{"formula": "NaB3O5", "sg": "P21", "xc": "DFT (PBE)", "formation energy [eV per atom]": -2.36, "experimental value": "Na2B6O10 (phase not stated): formation enthalpy -4580.6 kJ/mol"}
{"formula": "Hf2Co", "sg": "Fd-3m", "xc": "r2SCAN meta-GGA", "formation energy [eV per atom]": -0.19}
{"formula": "rhombohedral thallium zirconium fluoride TlZrF6", "sg": "R-3", "xc": "r2SCAN meta-GGA", "formation energy [eV per atom]": -3.15}
{"formula": "trigonal Ge5Sb4I10", "sg": "P-3m1", "xc": "r²SCAN+rVV10", "formation energy [eV per atom]": -0.23}
{"formula": "hexagonal chromium manganese phosphide CrMnP", "sg": "P-62m", "xc": "DFT (PBE)", "formation energy [eV per atom]": -0.43}
{"formula": "tetragonal yttrium telluride Y2Te3", "sg": "P4_2/nmc", "xc": "r2SCAN meta-GGA", "formation energy [eV per atom]": -1.63}
{"formula": "NaB5C", "sg": "P4mm", "case": "no spin", "xc": "r2SCAN meta-GGA", "formation energy [eV per atom]": -0.18}
{"formula": "K2PdF4", "sg": "I4/mmm", "xc": "r2SCAN meta-GGA", "formation energy [eV per atom]": -2.37}
{"formula": "K4Cu2Sb3Te8", "sg": "P-3m1", "xc": "r2SCAN meta-GGA", "formation energy [eV per atom]": -0.56}
{"formula": "K2Zn3Nb2S9", "sg": "P1", "xc": "r2SCAN meta-GGA", "formation energy [eV per atom]": -1.10}
{"formula": "orthorhombic cesium rubidium gold germanide CsRb2AuGe4", "sg": "Pmmn", "xc": "r²SCAN+rVV10", "formation energy [eV per atom]": -0.32}
{"formula": "monoclinic potassium cobalt oxide KCo3O6", "sg": "C2/m", "xc": "r2SCAN meta-GGA", "formation energy [eV per atom]": -1.38}
{"formula": "hexagonal K-Ca-Bi compound K2CaBi3", "sg": "P6_3/mmc", "xc": "DFT (PBE)", "formation energy [eV per atom]": -0.51}
{"formula": "monoclinic FeOF", "sg": "Cm", "xc": "HSE06 hybrid DFT", "formation energy [eV per atom]": -2.16}
{"formula": "CaMg3Mn2N4", "sg": "P3m1", "xc": "r2SCAN meta-GGA", "formation energy [eV per atom]": -0.74}
{"formula": "rutile GeO2", "sg": "P42/mnm", "xc": "DFT (PBE)", "formation energy [eV per atom]": -1.58, "experimental value": "formation enthalpy -580.2 kJ/mol, or -2.0045 eV/atom (crII, 298.15 K)"}
{"formula": "Pb2RuI6", "sg": "P21/c", "xc": "r²SCAN+rVV10", "formation energy [eV per atom]": -0.48}
{"formula": "rhombohedral potassium magnesium bismuth arsenide KMg4BiAs2", "sg": "R-3m", "xc": "r²SCAN+rVV10", "formation energy [eV per atom]": -0.66}
{"formula": "triclinic rubidium lithium manganese oxide RbLiMnO3", "sg": "P-1", "xc": "r²SCAN+U", "formation energy [eV per atom]": -1.93}
{"formula": "cubic potassium tungsten selenide K2WSe4", "sg": "Fd-3m", "xc": "r2SCAN meta-GGA", "formation energy [eV per atom]": -0.86}
{"formula": "monoclinic lithium copper oxide LiCuO2", "sg": "P2_1/c", "xc": "r2SCAN meta-GGA", "formation energy [eV per atom]": -1.22}
{"formula": "tetragonal potassium silver telluride KAgTe", "sg": "P4/nmm", "xc": "r2SCAN meta-GGA", "formation energy [eV per atom]": -0.75}
{"formula": "orthorhombic sodium mercury sulfide Na2Hg3S4", "sg": "Ibam", "xc": "r²SCAN+rVV10", "formation energy [eV per atom]": -0.56}
{"formula": "rhombohedral silver tantalum fluoride AgTaF6", "sg": "R-3", "xc": "r²SCAN+U", "formation energy [eV per atom]": -2.98}
{"formula": "Tl3PS4", "sg": "P-421c", "xc": "r²SCAN+rVV10", "formation energy [eV per atom]": -0.47}
{"formula": "tetragonal samarium actinium vanadium oxide Sm2AcV3O12", "sg": "I4_1/amd", "xc": "r2SCAN meta-GGA", "formation energy [eV per atom]": -3.27}
{"formula": "HgVS2", "sg": "P2/c", "xc": "r2SCAN meta-GGA", "formation energy [eV per atom]": -0.79}
{"formula": "tetragonal lithium selenide Li2Se", "sg": "P4/nmm", "xc": "HSEsol", "formation energy [eV per atom]": -1.33, "experimental value": "Li2Se (Fm-3m): formation enthalpy -442.3 kJ/mol, or -1.528 eV/atom (calorimetry)"}
{"formula": "InVI3", "sg": "R3c", "xc": "r²SCAN+U+rVV10", "formation energy [eV per atom]": -0.56}
{"formula": "monoclinic potassium manganese oxide K3MnO3", "sg": "P2_1/c", "xc": "r²SCAN+U", "formation energy [eV per atom]": -1.71}
{"formula": "hexagonal Hf-Zr-Ta-Al compound HfZr2TaAl3", "sg": "P-6m2", "xc": "r2SCAN meta-GGA", "formation energy [eV per atom]": -0.40}
{"formula": "trigonal LiRbSb2O6", "sg": "P-31m", "xc": "r²SCAN+rVV10", "formation energy [eV per atom]": -1.85}